Simulation summary

According to rev-vdW-DF2, WSn3S3Se5 (space group P3m1) has a density of states within about 0.4 eV of the Fermi level of 0.267 states/eV per atom.
At the PBE+D3(BJ) level, AuAlH4 (space group Cmmm) shows an energy of formation of 0.24 eV/atom.
At the HSE level, O1-nickel(IV) oxide (space group P-3m1) (+1.5% biaxial strain parallel to (0001), zero out-of-plane strain) shows a calculated smallest direct gap of 2.409 eV.
At the LDA level, ordered NiGe0.25Si0.75 (space group Pm) shows a density of states within about 0.2 eV of the Fermi level of 0.260 states/eV per atom.
According to PET-OMAD-S (machine-learned potential), Ge3Hf3N8 (space group R3) has a volume of 13.2 Å³/atom.
According to r²SCAN+rVV10, ordered W0.75Mo0.25STe (space group Pm) (+3% uniaxial strain parallel to [010]) has a density of states within about 0.4 eV of the Fermi level of 0.269 states/eV per atom.
At the PET-OMAD-S (machine-learned potential) level, elemental manganese (space group Fm-3m) (under an applied pressure of 8 GPa) shows a volume of 10.1 Å³/atom. When Mn (I-43m) at ambient pressure is measured, the volume is 12.20 Å³/atom (diffraction).
According to GGA-PBE, a 2D slab of TlGaSSe (remark: doubtful) has an ionization energy of 5.34 eV.
According to GGA-PBE, TaGeSi (space group I4mm) has a density of 9.972 g/cm³, a mean distance to the nearest neighbour of 2.735 Å, a lattice constant a of 3.345 Å, a lattice constant c of 8.382 Å and a mean distance from the Ta site to its 10 nearest neighbours of 2.755 Å.
According to GGA-PBE, Na2LiS3 (space group Amm2) has an energy of formation of -0.82 eV/atom.
According to rev-vdW-DF2, silicon(IV) oxide (space group I41/amd) has a volume of 8.8 Å³/atom. In experiments on SiO2 (P3121), the volume is 12.56 Å³/atom (diffraction).
According to TPSS, cadmium dichloride (space group P-4m2) (remark: doubtful: it includes the strain energy of another functional's geometry) has an energy relative to the R-3m structure of 74.12 meV/atom.
According to GGA-PBE, CuInSSe (space group R3m) (-1% uniaxial strain parallel to [11-20]) has a calculated band gap of 0.00 eV. Measurements on unstrained CuInSSe (alloy, I-42d) find a band gap of 1.2 eV.
At the r²SCAN level, ordered Ga0.75Al0.25P0.75Sb0.25 (space group Amm2) (remark: without LO-TO splitting) shows a top optical phonon of 447 cm-1.
According to r²SCAN, beta-nickel monohydride has a Poisson's ratio (Hill average) of 0.350, a longitudinal speed of sound in a polycrystal of 6.334 km/s, a transverse speed of sound in a polycrystal of 3.046 km/s and an elastic Debye temperature of 553.3 K. Experiment gives it a Debye temperature of 366 K.
According to WC, bcc elemental iron (space group Im-3m) (+4.5% biaxial strain parallel to (111), zero out-of-plane strain) has a density of states within about 0.2 eV of the Fermi level of 0.957 states/eV per atom, a mean Fermi velocity of 3.907 10⁵ m/s, a spin polarisation near the Fermi level of 41.03 % and a largest spin moment on one atom of 2.244 μB. In the lab, unstrained Fe (Im-3m) shows an ordered moment of 2.2 μB (for Fe, neutron scattering).